Calculated properties

| compound | symmetry | system | experiment | method | remark | result |
|---|---|---|---|---|---|---|
| ScSbSe | P4/nmm | (110) surface, 13.4 Å film | - | PBEsol | doubtful | surface energy γ 0.5 J/m2 |
| SrAu2P | I-4m2 | Te substituting for P (Te(P)), 1 out of 9 | - | PBEsol | - | density of electronic states g(E) within roughly 0.4 eV on either side of the Fermi level 0.378 states/eV per atom |
| baddeleyite-type TaNO | - | Lu substituting for Ta (Lu(Ta)), 25% Lu doping | undoped TaNO (P21/c): band gap 2.4 eV (powder, diffuse reflectance) | r2SCAN | - | theoretical largest eigenvalue gap in the neighborhood of the Fermi level 1.116 eV; theoretical ε(lowest unoccupied) − ε(highest occupied) 0.000 eV |
| TaCoCuAl | F-43m | - | - | PBEsol | - | polycrystalline longitudinal elastic wave velocity vl 5.200 km s⁻¹; transverse sound velocity vt of the polycrystalline aggregate 2.383 km s⁻¹; Debye temperature from elastic constants 339.0 K |
| Sc5GaN6 | C2/m | (010) slab, 9.4-Å-thick slab | - | r2SCAN | - | ionization potential (IP) 3.7 eV |
| SnGeSi10 | P3m1 | C substituting for Si (C(Si)) (site 9 of 10), 1 out of 40 | - | r2SCAN | - | lattice parameter along the a axis 3.892 Å; c-axis length 19.15 Å; average of the 4 shortest interatomic distances from the doping site 2.081 Å; atomic volume change ΔΩ/Ω0 -2.334 % |
| Pt4Se3SO16 | Imm2 | - | - | r2SCAN+D3(BJ) | doubtful: the cell and its end members may not have kept one structure | mixing enthalpy with respect to Cmcm PtSeO4 and Cmcm PtSO4 2.025 meV per atom |
| UReB4 | Cmmm | (010) slab, 4.6-Å-thick slab | - | MS1 | doubtful: it includes the strain energy of another functional's geometry | surface energy γ 2.9 J/m2 |